According to GGA-PBEsol, lanthanum lutetium oxide (LaLuO3) [P3m1] (uniaxial [11-20] strain of +0.75%) has a unit-cell parameter a of 3.736 angstrom, a unit cell dimension c of 5.871 angstrom, a mass density of 8.407 g/cm^3, an avg. NN distance r_NN of 2.267 angstrom, a shortest O nearest-neighbour distance of 2.143 angstrom and a largest O–ligand distance in the first coordination shell of 3.086 angstrom.
According to HSE, P2 Pb3 Se6 [P-3] has a unit-cell parameter a of 7.363 angstrom, a unit cell dimension c of 6.761 angstrom, a mass density of 6.054 g/cm^3, an avg. NN distance r_NN of 2.489 angstrom, a shortest P nearest-neighbour distance of 2.265 angstrom and a largest P–ligand distance in the first coordination shell of 2.265 angstrom.
According to HSE, ordered Hf0.75Ti0.25O2 [R-3m] (external pressure of 8 GPa) has a unit-cell parameter a of 3.493 angstrom, a unit cell dimension c of 33.85 angstrom, a mass density of 9.905 g/cm^3, an avg. NN distance r_NN of 2.100 angstrom, a shortest O nearest-neighbour distance of 2.005 angstrom and a largest O–ligand distance in the first coordination shell of 2.454 angstrom.
Experimentally, Mn (cubic (complex), I-43m) at ambient pressure has a density of 7.44 g/cm³ (295 K). According to r²SCAN, manganese metal (Mn) [P63/mmc] (external pressure of 5 GPa) has a unit-cell parameter a of 2.447 angstrom, a unit cell dimension c of 11.88 angstrom, a mass density of 8.879 g/cm^3, an avg. NN distance r_NN of 2.430 angstrom, a shortest Mn nearest-neighbour distance of 2.426 angstrom and a largest Mn–ligand distance in the first coordination shell of 2.447 angstrom.
According to HSE06+D3, Hf2 S4 Se2 Ti1 [Cm] (+1% equibiaxial strain in (001)) has a unit-cell parameter a of 18.79 angstrom, a lattice parameter b of 3.624 angstrom, a unit cell dimension c of 6.070 angstrom, a mass density of 5.551 g/cm^3, an avg. NN distance r_NN of 2.502 angstrom and a shortest Ti nearest-neighbour distance of 2.437 angstrom.
According to r²SCAN, F1 K3 O4 Se1 [I4/mcm] has a unit-cell parameter a of 7.276 angstrom, a unit cell dimension c of 11.45 angstrom, a mass density of 3.061 g/cm^3 and an avg. NN distance r_NN of 2.122 angstrom.
According to r²SCAN, Al1 Ca5 Pb4 [P4/mmm] (external pressure of 2 GPa) (remark: doubtful: the k-mesh, or the interpolation on it, may be too coarse) has a unit-cell parameter a of 3.669 angstrom and a unit cell dimension c of 20.48 angstrom.
In the lab, C10H10Br2N2 (P-1) shows a = 4.897, b = 7.654, c = 7.971 Å (single crystal, 293 K, single-crystal X-ray diffraction, on the paper's own axes). At the rVV10 level, C10H10Br2N2 [P-1] (at 2 GPa) shows a unit-cell parameter a of 6.469 angstrom, a lattice parameter b of 6.836 angstrom, a unit cell dimension c of 6.846 angstrom, a mass density of 2.123 g/cm^3, an avg. NN distance r_NN of 1.197 angstrom and a shortest C nearest-neighbour distance of 1.084 angstrom.
Experiment gives unstrained Ru1 Sc6 Te2 (P-62m) a = 7.689, c = 3.835 Å (polycrystal, 1.5 K, neutron diffraction). At the r²SCAN level, Ru1 Sc6 Te2 [P-62m] (uniaxial [1-100] strain of -0.75%) shows a unit-cell parameter a of 7.724 angstrom, a unit cell dimension c of 3.844 angstrom, a mass density of 5.182 g/cm^3, an avg. NN distance r_NN of 2.828 angstrom, a shortest Sc nearest-neighbour distance of 2.578 angstrom and a largest Sc–ligand distance in the first coordination shell of 3.503 angstrom.
According to HSE, Ag2 Bi1 K3 Na1 Sb1 [Pm] (Pm site ordering, fraction of unlike pairs = 48%) has a unit-cell parameter a of 6.518 angstrom, a lattice parameter b of 6.191 angstrom, a unit cell dimension c of 6.855 angstrom, a mass density of 4.217 g/cm^3 and an avg. NN distance r_NN of 3.120 angstrom.
At the HSE level, Ba1 Cu1 P1 S4 [I-4] (+3% equibiaxial strain in (001)) shows a unit-cell parameter a of 7.008 angstrom, a unit cell dimension c of 7.634 angstrom, a mass density of 3.190 g/cm^3, an avg. NN distance r_NN of 2.252 angstrom, a shortest S nearest-neighbour distance of 2.053 angstrom and a largest S–ligand distance in the first coordination shell of 2.341 angstrom.
According to GGA-PBE, B1 Fe2 Ta4 [Fd-3m] has a unit-cell parameter a of 11.78 angstrom.
At the HSE level, Ag1 Ga1 Mg2 Se1 Te3 [Cm] (Cm site ordering, fraction of unlike pairs = 67%) shows a unit-cell parameter a of 8.943 angstrom, a lattice parameter b of 8.968 angstrom, a unit cell dimension c of 7.508 angstrom, a mass density of 4.681 g/cm^3 and an avg. NN distance r_NN of 2.584 angstrom.
At the GGA-PBEsol level, Au5 Cr3 [Cmmm] (external pressure of 2 GPa) (remark: not the ground state) shows a unit-cell parameter a of 7.156 angstrom, a lattice parameter b of 8.432 angstrom, a unit cell dimension c of 4.271 angstrom, a mass density of 14.70 g/cm^3, an avg. NN distance r_NN of 2.726 angstrom and a shortest Cr nearest-neighbour distance of 2.661 angstrom.
At the GGA-PBEsol level, Al6 Co5 Ir1 [Cmmm] shows a unit-cell parameter a of 4.041 angstrom, a lattice parameter b of 12.12 angstrom, a unit cell dimension c of 5.715 angstrom, a mass density of 7.699 g/cm^3 and an avg. NN distance r_NN of 2.440 angstrom.
According to HSE06+D3, monosilane (SiH4) [I-43m] (-0.8% equibiaxial strain in (111)) (remark: doubtful: two programs disagree under rVV10) has a unit-cell parameter a of 5.177 angstrom.